formula  space group  theory  remark  result  measured
CsYHgSe3  Cmcm  r2SCAN0  -  computed minimum direct energy gap 3.27 eV  band gap = 2.54 eV (single crystal, (001) face, single-crystal optical absorption)
Magnéli phase V4O7  -  HSE06+D3  in its own antiferromagnetic order  magnetic moment 0.00 μB per atom  -
C15 LaRh2  Fd-3m, cubic  PBE+D3  -  E_f -0.69 eV/atom  -
Na2CdGe2S6  Cc, monoclinic  r2SCANh  -  computed energy gap 3.47 eV  -